rVV10 run on tin hafnium tantalum sulfide (SnHfTa₂S₈) (space group P2/m) finished: calculated band gap = 0.00 eV
RS-DDH run on potassium tin selenide (K₂SnSe₃) (space group P-1), -1% biaxial strain in the (001) plane finished: calculated band gap = 3.24 eV
Hartree-Fock run on Ag₂Te (silver telluride) (space group P2₁2₁2₁) finished: calculated band gap = 6.10 eV; vs lab value: Ag2Te (P21/c): band gap = 0.06 eV
HSE06 hybrid DFT run on Ce6IrO12 (space group R-3) finished: calculated band gap = 0.00 eV
HSE06 hybrid DFT run on Ti3IrGa5 (space group P-62m), on the lattice of Zr3IrGa5 finished: calculated band gap = 0.00 eV
HISS run on La2Ni2Ga (space group Immm), on the lattice of Y2Ni2Ga finished: calculated band gap = 0.00 eV
HISS run on HgCd3S2Se2 (space group R3m) (remark: doubtful) finished: calculated band gap = 0.24 eV
HSE06 hybrid DFT run on Sc2CdO4 (space group R3m), on the lattice of Sc2ZnO4 finished: calculated band gap = 3.99 eV
LAK run on zinc-blende magnesium telluride finished: calculated band gap = 3.21 eV; vs lab value: band gap = 3.67 eV (2 K)
vdW-DF run on MnFeZn4 (space group P4/mmm), +1.6% uniaxial strain along [100], other dimensions held finished: calculated band gap = 0.00 eV
DD-r²SCANH run on KTaO₃ (potassium tantalate) (space group Pm-3m), -0.75% biaxial strain in the (110) plane finished: calculated band gap = 4.00 eV; vs lab value: unstrained KTaO3 (Pm-3m): band gap = 3.5 eV (powder, diffuse reflectance)
RS-DDH run on potassium strontium rhodium fluoride (KSrRhF₆) (space group P312), +1.5% biaxial strain in the (11-20) plane, other dimensions held finished: calculated band gap = 7.37 eV
HSE06 hybrid DFT run on potassium sodium thallium oxide (KNaTl₂O₂) (space group Cm) finished: calculated band gap = 1.71 eV
r2SCAN meta-GGA run on Mg4ZnO5 (space group Immm), at 6 GPa finished: calculated band gap = 4.28 eV
MN15 run on ZrNH (space group F-43m) finished: calculated band gap = 4.33 eV
HSE06 hybrid DFT run on ZnZr₃ intermetallic (space group P6₃/mmc), on the lattice of MgZr3 finished: calculated band gap = 0.00 eV
mBEEF run on rubidium lithium fluoride (RbLi₂F₃) (space group Immm) finished: calculated band gap = 8.49 eV
HISS run on LaSbO₄ (lanthanum orthoantimonate) (space group I4₁/a) finished: calculated band gap = 5.84 eV
r²SCAN-L run on Pb₂HfGeO₈ (space group Pmmm) (remark: doubtful: the gap is so narrow that the bands may be crossed or inverted) finished: calculated band gap = 0.02 eV
GW (G0W0 from PBE) run on CuNCO (space group Cmcm) finished: calculated band gap = 3.02 eV
DD-r²SCANH run on Mg₄SSe₃ (space group I-42m) finished: calculated band gap = 4.74 eV
vdW-DF run on B1 calcium oxide finished: calculated band gap = 3.79 eV; vs lab value: band gap = 6.9 eV (direct, optical)
PBEsol+DMFT run on Pt2Pd2Zn (space group Immm) finished: calculated band gap = 0.00 eV
DFT (PBEsol) run on RuGa2 (space group Fddd), at 6 GPa finished: calculated band gap = 0.16 eV; vs lab value: RuGa2 (Fddd) at ambient pressure: optical gap = 0.85 eV (300 K, direct)